First-principles data

PBE predicts that CaMnBi<sub>2</sub> intermetallic (No. 129) has a density of states within about 0.2 eV of the Fermi level of 0.306 states/eV per atom and a largest spin moment on one atom of 3.749 μB. Experimentally, it has an ordered moment of 3.68 μB (single crystal, for Mn, 50 K, single-crystal neutron diffraction).
PW91 gives the cobalt silicide Co<sub>2</sub>Si (No. 194) (at 16 GPa) a density of states within about 0.2 eV of the Fermi level of 0.772 states/eV per atom.
optB88-vdW predicts that WPI (No. 187) has a density of states within about 0.2 eV of the Fermi level of 0.771 states/eV per atom.
LDA gives LaAgSb2 (P4/nmm) (remark: doubtful) a density of states within about 0.2 eV of the Fermi level of 0.242 states/eV per atom.